Computed values

With LDA, we obtain for Sn_Si (site 2 of 7) in triclinic Ge₇Si₇C₂ (space group P1, #1) (1 out of 14) a calculated energy gap between occupied and unoccupied states of 0.000 eV.
Calculations on rhombohedral Ge₂SnN₄ (space group R3m, #160) with LDA yield a calculated band gap of 1.01 eV.
With PBEsol, we obtain for monoclinic palladium copper silver antimonide (Pd₆CuAg₃Sb₂) (space group Cm, #8) a volume per atom of 15.8 Å³ per atom.
Calculations on tetragonal intermetallic Ta₃NbMo₂(110) surface (space group P4/mmm, #123) (film thickness 6.8 Å) with r2SCAN yield an E_vac − E_F of 4.70 eV.
With mTASK, we obtain for cubic tin oxide (SnO₂) (space group Fd3̄m, #227) a calculated band gap of 3.83 eV. Experimentally, SnO2 (rutile, P42/mnm) has a band gap of 3.8 eV (powder, UV-vis-NIR diffuse reflectance).
With PET-OMat-S (machine-learned potential), we obtain for Ba2HgSb2 (space group Cmc21) a bulk modulus of 28 GPa.
With r²SCAN+rVV10, we obtain for V_I× (next to 1 Mn and 2 Pb) in monoclinic lead manganese iodide (PbMn₂I₆) (space group C2/m, #12) (periodic cell with 36 atoms) a net μ_spin per cell of 41 μ_B and a maximum spin magnetic moment on a single atom of 4.648 μ_B.
With r²SCAN+D3(BJ)-ATM, we obtain for monoclinic barium vanadium oxide (Ba₂V₂O₇) (space group C2/m, #12) a calculated widest gap in the density of states around E_F of 3.700 eV and a calculated energy gap between occupied and unoccupied states of 3.700 eV. Experiment gives Ba2V2O7 (P-1) a band gap of 3.09 eV (powder, UV-visible absorption edge).
With r²SCAN+SOC, we obtain for rhombohedral intermetallic Ag₈Cu(0001) surface (space group R3̄, #148) (film thickness 6.9 Å) (remark: doubtful) an E_vac − E_F of 4.45 eV.
With HSE06, we obtain for L12 Pt₃Ti a DOS within ~0.4 eV of E_F of 0.355 states/eV per atom.
Calculations on Se_S (site 2 of 3) in beta-LaS₂ (1 out of 32) with evGW@r²SCAN yield a calculated widest gap in the density of states around E_F of 1.475 eV and a calculated energy gap between occupied and unoccupied states of 1.475 eV.
With r²SCAN+D3(BJ)+SOC, we obtain for Se substituting for Br in ScIBr (space group P21/m) (1 in 8) a DOS within ~0.4 eV of E_F of 0.684 states/eV per atom.
With LDA, we obtain for orthorhombic intermetallic V₃Ru(001) surface (space group Cmcm, #63) (film thickness 10.4 Å) (remark: doubtful: it includes the strain energy of another functional's geometry) a surface energy per unit area of 3.23 J/m^2.
With PET-OMAD-S (machine-learned potential), we obtain for monoclinic intermetallic Ba₃Zn₂Pb₄ (space group C2/m, #12) a volume per atom of 33.6 Å³ per atom.
Calculations on monoclinic Ga₂In₂N₃As(010) surface (space group Cm, #8) (film thickness 3.4 Å) with HSE06 yield an ionization potential of 5.95 eV.
With r²SCAN+D3(BJ)-ATM, we obtain for Hg_Zn in tetragonal ZnAu₂At₄ (space group P4̄2m, #111) (1 out of 4) a substitution energy of 0.68 eV.